First-principles data

tetragonal Ta3Sn (space group P4/nmm, #129)
functional: r2SCAN meta-GGA
atomic volume: 19.0 Å³ per atom
expt.: Ta3Sn (Pm-3n): volume = 18.36 Å³/atom (diffraction)

hexagonal La5InN4 (space group P63/mmc, #194)
functional: r2SCAN meta-GGA
atomic volume: 21.2 Å³ per atom

orthorhombic Sr2PdAu (space group Amm2, #38)
functional: r2SCAN meta-GGA
atomic volume: 28.4 Å³ per atom

CaSiP2 (space group I-42d)
functional: r2SCAN meta-GGA
atomic volume: 21.6 Å³ per atom

C3S2 (space group Cmce)
functional: r2SCAN+rVV10
atomic volume: 20.4 Å³ per atom

orthorhombic SrSiO2(OH)2 (space group Fdd2, #43)
functional: r2SCAN meta-GGA
atomic volume: 10.8 Å³ per atom

orthorhombic PbO (space group Ibam, #72)
functional: r2SCAN+rVV10
atomic volume: 19.3 Å³ per atom
expt.: PbO (P4/nmm): volume = 19.64 Å³/atom (diffraction)

triclinic Rb4Ba4TiNb2WO15(O2) (space group P1, #1)
functional: r2SCAN meta-GGA
atomic volume: 18.3 Å³ per atom

trigonal Bi4GeTe4 (space group P-3m1, #164)
functional: r2SCAN+D4
atomic volume: 33.3 Å³ per atom

orthorhombic Ba2Bi2O5 (space group Pbam, #55)
functional: r2SCAN+U
atomic volume: 18.1 Å³ per atom

cubic Pd8Be (space group Fm-3m, #225)
functional: r2SCAN meta-GGA
atomic volume: 14.5 Å³ per atom

NiPt5 (space group I4/mmm)
functional: r2SCAN meta-GGA
atomic volume: 14.7 Å³ per atom

SnGe2O5 (space group Pbam)
functional: r2SCAN meta-GGA
atomic volume: 11.6 Å³ per atom

monoclinic K6Hf12N17 (space group P2/m, #10)
functional: r2SCAN meta-GGA
atomic volume: 14.3 Å³ per atom

HfV5O14 (space group Pca21)
functional: r2SCAN+U
atomic volume: 16.2 Å³ per atom

orthorhombic ZnRuF7 (space group Imma, #74)
functional: r2SCAN meta-GGA
atomic volume: 15.1 Å³ per atom

hexagonal KZr3O2N2 (space group P63mc, #186)
functional: DFT (PBEsol)
atomic volume: 12.8 Å³ per atom

tetragonal Zn5In4Ga4S17 (space group I-4, #82)
functional: r2SCAN+rVV10
atomic volume: 22.0 Å³ per atom

monoclinic CoTe3 (space group P2/m, #10)
functional: r2SCAN+rVV10
atomic volume: 24.5 Å³ per atom

rhombohedral Al10C3N6 (space group R3m, #160)
functional: r2SCAN meta-GGA
atomic volume: 10.8 Å³ per atom

tetragonal AgCdAuSnS4 (space group I-4, #82)
functional: r2SCAN+rVV10
atomic volume: 24.0 Å³ per atom

tetragonal MnNb2O3 (space group P4/mmm, #123)
functional: DFT (PBEsol)
atomic volume: 11.6 Å³ per atom

tetragonal Ir8Pt2Be3Ga7 (space group P4mm, #99)
functional: r2SCAN meta-GGA
atomic volume: 13.1 Å³ per atom

tetragonal DyMn4Al8 (space group I4/mmm, #139)
functional: r2SCAN meta-GGA
atomic volume: 15.4 Å³ per atom